First-principles data

We ran GGA-PBEsol on CoAgAl2 [P3m1] and found that its mean atomic volume is 14.4 Å³/atom.

When AuBiNb2O6 [Pmm2] ((100) in-plane biaxial strain of -4.5%) is calculated with GGA-PBEsol, the mean atomic volume is 12.2 Å³/atom.

When T′-Nd2CuO4 [I4/mmm] is calculated with GGA-PBE, the mean atomic volume is 13.4 Å³/atom. Measurements on Nd2CuO4 (I4/mmm) find a volume of 13.53 Å³/atom (diffraction).

We ran GFN1-xTB (tight binding) on NbWS4 [Cm] ((100) in-plane biaxial strain of +2.4%) and found that its mean atomic volume is 17.0 Å³/atom.

We ran SevenNet-0 (machine-learned potential) on SrCaNi4As4 [C2/m] (uniaxially strained by +2% along [100]) and found that its mean atomic volume is 17.4 Å³/atom.

When B2 CoGa [Pm-3m] is calculated with RPBE, the mean atomic volume is 12.4 Å³/atom. When it is measured, the volume is 11.98 Å³/atom (diffraction).

We ran PET-OMAD-S (machine-learned potential) on ordered Ga0.875Al0.125Sb [P3m1] and found that its mean atomic volume is 28.6 Å³/atom.

When CaLaPd4As4 [C2/m] is calculated with SevenNet-l3i5 (machine-learned potential), the mean atomic volume is 19.7 Å³/atom.